Benchmark for cubic Lu2O3

Young's modulus
- calculated, DFT-LDA: 198 GPa
- calculated, DFT (PBEsol): 188 GPa
- calculated, optB88-vdW: 183 GPa
- calculated, vdW-DF2: 174 GPa
- calculated, vdW-DF3-opt2: 185 GPa
- calculated, DFT (PBE): 180 GPa
- calculated, HSEsol: 201 GPa
- calculated, PBE0: 195 GPa
- calculated, r2SCAN0: 204 GPa
- calculated, hybrid DFT (HSE06): 195 GPa
- calculated, vdW-DF-cx: 185 GPa
- calculated, revPBE+D3: 178 GPa
- calculated, rVV10: 179 GPa
- calculated, DFT (r2SCAN): 195 GPa
- lab: 200 GPa (ceramic)

Highest zone-center phonon (calculated without LO-TO splitting)
- calculated, r2SCANh: 621 cm⁻¹
- calculated, r2SCAN+D3(BJ): 621 cm⁻¹
- calculated, DFT (PBEsol): 603.1 cm⁻¹
- calculated, PET-MAD-S 1.6 (machine-learned potential): 593.7 cm⁻¹
- calculated, DFT (r2SCAN): 615 cm⁻¹
- lab: 612 cm⁻¹ (Raman)

Lattice thermal conductivity at 300 K
- calculated, Boltzmann equation in PET-MAD, on a structure that the potential relaxed and DFT didn't, by the Boltzmann equation in a learned potential: 10.53 W/(m K)
- calculated, Boltzmann equation in r2SCAN: 13.79 W/(m K)
- calculated, DFT (r2SCAN): 14 W/(m K)
- lab: 12.2 W/(m K) (thermal conductivity, undoped)

Volume
- calculated, optB86b-vdW: 13.99 Å³/atom
- calculated, rVV10: 14.44 Å³/atom
- calculated, DFT (PBEsol): 13.72 Å³/atom
- calculated, r2SCAN+rVV10: 13.77 Å³/atom
- calculated, PBE+D3: 13.99 Å³/atom
- calculated, DFT (PBE): 14.24 Å³/atom
- calculated, SevenNet-l3i5 (machine-learned potential): 13.92 Å³/atom
- calculated, r2SCAN+D3: 13.78 Å³/atom
- calculated, hybrid DFT (HSE06): 14.03 Å³/atom
- calculated, DFT-LDA: 13.3 Å³/atom
- calculated, MS2: 13.88 Å³/atom
- calculated, DFT (r2SCAN): 13.89 Å³/atom
- calculated, vdW-DF-cx: 13.76 Å³/atom
- calculated, r2SCANh: 13.88 Å³/atom
- lab: 14.04 Å³/atom (diffraction)

Debye temperature
- calculated, DFT (r2SCAN): 388 K
- lab: 376.1 K (Mn2O3 type, polycrystal, 293 K, from elastic constants, 96% dense)

Shear modulus
- calculated, HSEsol: 77.2 GPa
- calculated, SCAN: 75.5 GPa
- calculated, DFT (PBE): 69.4 GPa
- calculated, hybrid DFT (HSE06): 75 GPa
- calculated, AM05: 71.5 GPa
- calculated, PBE0: 75.2 GPa
- calculated, r2SCAN+rVV10: 74.7 GPa
- calculated, HSE06+D3: 75.8 GPa
- calculated, DFT-LDA: 75.6 GPa
- calculated, vdW-DF3-opt2: 70.7 GPa
- calculated, DFT (PBEsol): 72 GPa
- calculated, PBE+D3: 69.7 GPa
- calculated, r2SCAN+D3: 75 GPa
- calculated, rev-vdW-DF2: 70.5 GPa
- lab: 69.31 GPa (Mn2O3 type, polycrystal, 293 K, 96% dense, resonance)